Computed values

We ran PBE on rutile-type SiO2 (uniaxial strain ε = +1.2% along [110]) and found that its volume is 8 Å³/atom. When unstrained SiO2 (P42/mnm) is measured, the volume is 7.79 Å³/atom (diffraction).

When ordered PbSe0.5Te0.5 [R-3m, no. 166] is calculated with PET-OMAD-S (machine-learned potential), the volume is 31 Å³/atom.

We ran PET-OMat-S (machine-learned potential) on CoPdO2 delafossite (uniaxial strain ε = -1% along [11-20]) and found that its volume is 10 Å³/atom.

When ordered Si0.5Ge2.5N4 [Pm, no. 6] (uniaxial strain ε = +0.75% along [001]) is calculated with PET-OMAD-S (machine-learned potential), the volume is 12 Å³/atom.

We ran PET-OMAD-S (machine-learned potential) on alpha-WO3 [P4/nmm, no. 129] and found that its volume is 14 Å³/atom. As measured, it has a volume of 13.83 Å³/atom (diffraction).

We ran PET-OMat-S (machine-learned potential) on InBi intermetallic [P4/nmm, no. 129] and found that its volume is 31 Å³/atom. Experiment gives it a volume of 29.88 Å³/atom (diffraction).

We ran PBEsol on ordered Cd2PbS1.5Se1.5 [P3m1, no. 156] and found that its volume is 29 Å³/atom.

We ran PET-MAD-S 1.6 (machine-learned potential) on ordered In0.8Ga0.2P0.6Sb0.4 [R3m, no. 160] ((0001) biaxial strain, ε = +0.75%) and found that its volume is 28 Å³/atom.

When scandium aluminum oxide (ScAlO3) [R32, no. 155] (under 2 GPa pressure) is calculated with MACE-MPA-0 (machine-learned potential), the volume is 10 Å³/atom. In experiments on ScAlO3 (Pnma) at ambient pressure, the volume is 9.30 Å³/atom (293 K, diffraction).

When lanthanum scandium aluminum oxide (LaScAl2O6) [P4/mmm, no. 123] (under 5 GPa pressure) is calculated with PBE, the volume is 10 Å³/atom.

When tungsten rhenium oxide (WReO6) [P4/mmm, no. 123] (under 3 GPa pressure) is calculated with PET-MAD-S 1.6 (machine-learned potential), the volume is 13 Å³/atom.

We ran r2SCAN on ZnBeSTe [Cm, no. 8] ((001) biaxial strain, ε = +0.8%) and found that its volume is 21 Å³/atom.

When CSi5 [P3m1] is calculated with PBE, the volume is 17 Å³/atom.

We ran PBE on Ge2SbAuTe5 [P3m1, no. 156] ((0001) biaxial strain, ε = +1%) and found that its volume is 28 Å³/atom.

We ran PBE+U on Mn3FeSi2O8 [P21] and found that its volume is 12 Å³/atom.

When strontium zirconium tin oxide (Sr2ZrSnO6) [I4/m, no. 87] (uniaxial strain ε = -1.6% along [001]) is calculated with rigid-ion Morse (force field), the volume is 14 Å³/atom.

We ran PET-OMat-S (machine-learned potential) on FeB-type CuY [Pnma, no. 62] and found that its volume is 22 Å³/atom.

We ran LDA on lead titanium tin oxide (Pb2TiSnO6) [P4/mmm, no. 123] and found that its volume is 12 Å³/atom.

We ran SevenNet-0+D3(BJ) (machine-learned potential) on cubic BiF3 (initial space group P-43m) and found that its volume is 12 Å³/atom. As measured, BiF3 (Fm-3m) has a volume of 12.09 Å³/atom (295 K, diffraction).

We ran LDA on Rb2S [Pnma] and found that its volume is 32 Å³/atom. As measured, Rb2S (Fm-3m) has a volume of 37.31 Å³/atom (diffraction).

We ran r2SCAN on zirconium tantalum tungsten carbide (ZrTa2W2C5) [Imm2, no. 44] and found that its volume is 11 Å³/atom.

When Li2SrTa2O7 [I4/mmm] (-1.5% uniaxial strain along [001]) is calculated with PET-OMAD-S+D3(BJ) (machine-learned potential), the volume is 11 Å³/atom. As measured, unstrained Li2SrTa2O7 (I4/mmm) has a volume of 11.83 Å³/atom (diffraction).

We ran PBE on ordered Sn0.125Si0.875C [Pm, no. 6] and found that its volume is 11 Å³/atom.

When YCrO4 [I41/a] (+1% biaxial strain in the (001) plane) is calculated with PBE, the volume is 12 Å³/atom. Experiment gives unstrained YCrO4 (I41/amd) a volume of 13.17 Å³/atom (diffraction).